| Formula | Symmetry | System | observed | Functional | Result |
|---|---|---|---|---|---|
| MnNi7 | Fm-3m | -2.25% biaxial strain in the (001) plane, other dimensions held | - | r2SCAN+rVV10 | mean density of states in a window of roughly ±0.2 eV centred on EF 0.856 states/eV per atom; electron spin polarization in an energy window around EF -67.20 %; maximum spin magnetic moment on a single atom 3.450 μB; total energy per atom referenced to zero strain 16.38 meV/atom; mean in-plane stress σ∥ (positive = tensile) -11.84 GPa |
| Ta2O5 | Cmmm | at 3 GPa | Ta2O5 (Pmmm) at ambient pressure: volume 12.73 Å³/atom (diffraction) | r2SCAN | atomic volume 13.6 Å³/atom |